First-principles data

We ran rSCAN on PdLi2O2 [No. 71] and found that its calculated minimum direct band gap is 2.125 eV.
We ran HSE06@PBE on low cristobalite (silicon dioxide) (pressurized to 12 GPa) and found that its calculated minimum direct band gap is 7.907 eV. In experiments on SiO2 (P42/mnm) at ambient pressure, the optical gap is 8.75 eV (single crystal, 290 K, optical absorption threshold).
When ZnS (zinc(II) sulfide) [No. 186] (in the unit cell of ZnSe) is calculated with HSE06@PBE, the calculated minimum direct band gap is 2.442 eV. As measured, ZnS (sphalerite, F-43m) has a band gap of 3.8 eV (p-type).
We ran HSE06@PBE on Ba2ZrSnO6 [Fm-3m] (+2% biaxial strain in the (001) plane) and found that its calculated minimum direct band gap is 5.250 eV. Measurements on unstrained BaZr0.5Sn0.5O3 (alloy, Pm-3m) find a band gap of 4.2 eV (UV-vis diffuse reflectance at room temperature).
We ran GW (G₀W₀@PBE) on rock-salt CaTe [Fm-3m] and found that its calculated minimum direct band gap is 3.969 eV.
When Ge4Se3Te [No. 6] is calculated with PBE0@PBE, the calculated minimum direct band gap is 1.728 eV.
When beta-trisilicon tetranitride [No. 176] ((11-20) in-plane biaxial strain of +1.6%) is calculated with DFT-LDA, the calculated minimum direct band gap is 4.131 eV. As measured, unstrained Si3N4 (Fd-3m) has a band gap of 5.05 eV.
We ran optB88-vdW on Sb2Te3 (antimony tritelluride) [No. 62] and found that its calculated minimum direct band gap is 0.423 eV.
We ran DFT-LDA on Zr3Si3N8 [No. 146] (-0.5% uniaxial deformation along [0001]) and found that its calculated minimum direct band gap is 2.333 eV.
When MgO [Fm-3m] (+1.5% biaxial strain in the (111) plane) is calculated with DFT-LDA, the calculated minimum direct band gap is 4.675 eV. Experimentally, unstrained MgO (magnesia, Fm-3m) has a band gap of 7.8 eV.
When a sheet of As2Te3 is calculated with PBE0@PBE, the calculated minimum direct band gap is 1.750 eV.
When WTiNa2O6 [No. 146] (-1.5% strain along the [11-20] axis, no transverse cell relaxation) is calculated with GLLB-SC, the calculated minimum direct band gap is 4.050 eV.